Crystal	Symmetry	Case	measured	Method	Remark	Result
Cd5MgTe5S	Cm	on the lattice of Ca5MgTe5S	-	BEEF-vdW	-	theoretical minimum direct band gap 0.379 eV
Br₄Cl₂LuY	C2, monoclinic	+0.75% biaxial strain in the (001) plane	-	HSE06+D3	-	theoretical minimum direct band gap 5.477 eV; ΔE vs. the undeformed cell 0.524 meV per atom; average of the two in-plane principal stresses (tension taken as positive) 0.290 GPa
C₄H₅F₃O₃	P1̄, triclinic	-	-	HSE06+D3	-	theoretical minimum direct band gap 6.975 eV
Ti4SnS7Se3	P3m1	on the lattice of Hf4SnS7Se3	-	rev-vdW-DF2	doubtful: the gap is so narrow that the bands may be crossed or inverted	theoretical minimum direct band gap 0.122 eV
C2N2S	Pbca	-	-	evGW0@r2SCAN	-	theoretical minimum direct band gap 7.305 eV
BaSiTe₃	C2/m, monoclinic	-	-	EV93	-	theoretical minimum direct band gap 1.282 eV
In₃SSe₂	P3m1, trigonal	-	-	HSE06+D3(BJ)	-	theoretical minimum direct band gap 1.257 eV; mh* (harmonic average over directions) 0.264 m_0
AsMn₂Na₃O₆	C2/m, monoclinic	on the lattice of Na3Mn2SbO6	-	HSE06	-	theoretical minimum direct band gap 2.526 eV; maximum site-projected spin moment 4.563 μB
GeSe₂	I4̄2d, tetragonal	at 6 GPa	GeSe2 (P21/c) at ambient pressure: band gap = 2.5 eV (crystalline)	LDA	-	theoretical minimum direct band gap 0.758 eV
C₉H₁₁NO₃	P1, triclinic	-	-	TASK	-	theoretical minimum direct band gap 4.399 eV
CaO₆SrTi₂	P4/mmm, tetragonal	-	-	PBEsol	-	theoretical minimum direct band gap 2.152 eV
TlGeSbBr6	P312	-	-	HSE12s	-	theoretical minimum direct band gap 2.731 eV; mh* (harmonic average over directions) 0.567 m_0
Br₆IRb	P1̄, triclinic	-	-	LAK	-	theoretical minimum direct band gap 2.280 eV
CsH	Fm-3m	on the lattice of RbH	-	WC	-	theoretical minimum direct band gap 1.814 eV
Rb2ZnF2I2	I4/mmm	-	-	PBEsol+D3(BJ)	-	theoretical minimum direct band gap 2.608 eV
As₂GaIn₄P₃	Imm2, orthorhombic	-	-	HSE06	-	theoretical minimum direct band gap 1.038 eV
chalcopyrite AgGaS₂	-	+3.6% biaxial strain in the (100) plane	unstrained AgGaS2 (I-42d): band gap = 2.62 eV (298 K)	vdW-DF-C09	-	theoretical minimum direct band gap 0.946 eV
B₂C₈N₈Zn	P3̄m1, trigonal	-	-	LDA	-	theoretical minimum direct band gap 5.567 eV
C₆F₄S₄	P2₁/c, monoclinic	-	-	DD-r2SCANH	-	theoretical minimum direct band gap 3.005 eV
As₄B₂GaIn	P1, triclinic	-	-	PBEsol	doubtful: the gap is so narrow that the bands may be crossed or inverted	theoretical minimum direct band gap 0.168 eV
CaCdOS	P6₃mc, hexagonal	+0.5% uniaxial strain along [0001]	-	MN12-SX	-	theoretical minimum direct band gap 2.682 eV
C₁₀H₁₀Cl₂ZnN₆O₂	P1̄, triclinic	-	-	HSE06+D3	-	theoretical minimum direct band gap 3.851 eV
CrVO4-type InO₄V	-	+2% biaxial strain in the (001) plane	-	DD-r2SCANH	-	theoretical minimum direct band gap 6.030 eV
C₂H₁₂B₂N₂	P2₁/c, monoclinic	at 2 GPa	-	ωB97X	-	theoretical minimum direct band gap 12.95 eV
MoS₃	Pnma, orthorhombic	+1.2% biaxial strain in the (001) plane	-	HSE06	-	theoretical minimum direct band gap 1.962 eV
Fr4AgBr3	Cmmm	-	-	PBEsol	-	theoretical minimum direct band gap 2.239 eV
C7H16F3NO3S	P-1	-	-	DD-RSH-CAM	-	theoretical minimum direct band gap 11.53 eV
AlGa₅N₇Y	R3m, rhombohedral	-	-	HSE06	-	theoretical minimum direct band gap 1.969 eV
HgSSe₅Zn₅	R3, rhombohedral	on the lattice of Cd5HgSSe5	-	M05-2X	-	theoretical minimum direct band gap 3.650 eV
GeLi₂O₃	Cmc2₁, orthorhombic	on the lattice of Li2SiO3	unstrained GeLi2O3 (Cmc21): optical gap = 6.0 eV	HSE06	-	theoretical minimum direct band gap 5.856 eV
InS	I4/mmm, tetragonal	at 0.5 GPa	InS (Pnnm) at ambient pressure: smallest direct gap = 2.45 eV (single crystal, 290 K, electroreflectance)	OFR2	-	theoretical minimum direct band gap 1.260 eV
O₆S₂Ti	P3̄m1, trigonal	on the lattice of ZrS2O6	-	DD-RSH-CAM	-	theoretical minimum direct band gap 3.884 eV; median optical transition energy 6.851 eV